## InZr<sub>4</sub> (I4/m, tetragonal)
optB88-vdW results
near-Fermi-level density of states (DOS, window half-width ≈ 0.4 eV): 1.172 states/eV per atom

## ordered Sn<sub>0.4</sub>Ge<sub>0.3</sub>Si<sub>0.3</sub> (Imm2, orthorhombic)
HSE06 results
remark: doubtful
calculated direct band gap: 0.320 eV

## GaTlLi<sub>2</sub>Te<sub>4</sub> (I-4, tetragonal), ε_[001] = +1%, uniaxial
r²SCAN results
average strain perpendicular to the loading direction: -0.404 %

## Cs<sub>2</sub>TeN<sub>2</sub> (R-3m, rhombohedral)
BEEF-vdW results
ΔE<sub>f</sub>: -0.7 eV per atom

## Zn2STe (P3m1), +2% uniaxial strain along [11-20]
PBEsol results
elastic strain energy: 2.091 meV atom⁻¹
uniaxial stress σ (positive in tension): 1.415 GPa

## Sc<sub>2</sub>SbS (P-6m2, hexagonal)
optPBE-vdW results
atomic volume: 22 A^3/atom

## CoNiS<sub>2</sub> (P-4m2, tetragonal), ε_[100] = +1.5%, uniaxial
HSE06 results
remark: doubtful: the cells may be in different spin or electronic states, so their differences needn't come from the stated change
largest on-site spin moment: 2.416 μB

## Rb3BiF6 (R3)
LDA results
remark: doubtful
hole effective mass m<sub>h</sub>* harmonically averaged over directions: 3.730 m_0

## HgBeS<sub>2</sub> (R3m, rhombohedral)
r²SCAN results
electron effective mass m*: 0.17 m_0

## In<sub>4</sub>AlP<sub>4</sub>Sb (P1, triclinic)
GW (G₀W₀@PBE) results
calculated electronic band gap: 1.3 eV

## chalcopyrite AgAlS2 (I-42d), +2.4% biaxial strain in the (001) plane, other dimensions held
EV93 results
calculated direct band gap: 2.517 eV
measured: unstrained AgAlS2 (I-42d): band gap = 3.13 eV (single crystal, room-temperature gap)

## A15 IrNb<sub>3</sub>
LDA results
near-Fermi-level density of states (DOS, window half-width ≈ 0.4 eV): 0.770 states/eV per atom

## InAu (P4/nmm, tetragonal)
r²SCAN results
mean nearest-neighbour (NN) spacing: 2.788 Å
unit-cell parameter a: 3.955 Å
length of lattice vector c: 5.601 Å
mean distance d<sub>avg</sub> of the 10 nearest atoms from the In site: 3.119 Å

## Zn<sub>4</sub>CuPt (C2/m, monoclinic)
vdW-DF-cx results
near-Fermi-level density of states (DOS, window half-width ≈ 0.2 eV): 0.299 states/eV per atom

## Ga<sub>3</sub>AlBa<sub>2</sub>O<sub>8</sub> (P1, triclinic)
MACE-MPA-0 (machine-learned potential) results
B<sub>0</sub>: 74 GPa

## ZnMgSeS (P1, triclinic), (001) in-plane biaxial strain of +2.4%, no out-of-plane cell relaxation
r²SCAN results
remark: without LO-TO splitting
highest Γ-point phonon frequency: 331 1/cm